Computed values

r2SCAN+D3(BJ) run on Al4At4SeTe3 (P1) finished: cell volume per atom = 37 Å³ per atom
DFT (PBEsol) run on Zr4GaSiC2 (P-6m2) finished: cell volume per atom = 16 Å³ per atom
r2SCAN meta-GGA run on tetragonal perovskite O3RuSr (I4/mcm), -1% biaxial strain in the (110) plane finished: cell volume per atom = 12 Å³ per atom [experiment: unstrained O3RuSr (Pnma): volume 12.08 Å³/atom (diffraction)]
rev-vdW-DF2 run on Ca5Mg (P-6m2) finished: cell volume per atom = 39 Å³ per atom
DFT (PBEsol) run on Ga3B4P7 (I-4m2), at 6 GPa finished: cell volume per atom = 14 Å³ per atom
HSE06 hybrid DFT run on GeO3Zn (Amm2) finished: cell volume per atom = 14 Å³ per atom
r2SCAN meta-GGA run on CSn (P4_2/mnm), +0.5% uniaxial strain along [001] finished: cell volume per atom = 17 Å³ per atom
optPBE-vdW run on TaNbV2N4 (Pmm2) finished: cell volume per atom = 10 Å³ per atom
r2SCAN+D4 run on CS14 (R-3m), at 4.5 GPa finished: cell volume per atom = 21 Å³ per atom [experiment: CS14 (R-3m) at ambient pressure: volume 25.30 Å³/atom (diffraction)]
r2SCAN meta-GGA run on AsBiO8Ta2 (P-1) finished: cell volume per atom = 13 Å³ per atom
r2SCAN meta-GGA run on F6LiV (Fm-3m) finished: cell volume per atom = 14 Å³ per atom
optPBE-vdW run on Al2As3Ga (I-4m2) finished: cell volume per atom = 24 Å³ per atom
r2SCAN+D3(BJ) run on Rb2S4ScY (P-3m1) finished: cell volume per atom = 25 Å³ per atom
MS1 run on Ga2MgSe2Te2 (C2) finished: cell volume per atom = 30 Å³ per atom
DFT-LDA run on PbS3SnTl2 (Cm) finished: cell volume per atom = 25 Å³ per atom
r2SCAN+D3(BJ) run on B3 BeS, -2% uniaxial strain along [110] finished: cell volume per atom = 14 Å³ per atom
PET-OMat-S (machine-learned potential) run on Ti4CN3 (Pmmm) finished: cell volume per atom = 10 Å³ per atom
MS-PBEl run on AgAuPt2 (P2/m) finished: cell volume per atom = 16 Å³ per atom
PET-MAD-S 1.6 (machine-learned potential) run on Ag8Au2InSb (C2/m), at 10 GPa finished: cell volume per atom = 17 Å³ per atom
LC-ωPBE run on CdMg2Te4Zn (I-42m) finished: cell volume per atom = 32 Å³ per atom
r2SCAN+SOC run on C4HgMgN4S4 (I-4) finished: cell volume per atom = 20 Å³ per atom
vdW-DF-cx run on BaN4Sn2Sr (I-4), -1% uniaxial strain along [110] finished: cell volume per atom = 18 Å³ per atom
r2SCAN+D4 run on Br5Cd4Cl3 (Pm) finished: cell volume per atom = 28 Å³ per atom
DFT (PBEsol) run on As4Ga7Sb3 (R3m), at 8 GPa finished: cell volume per atom = 23 Å³ per atom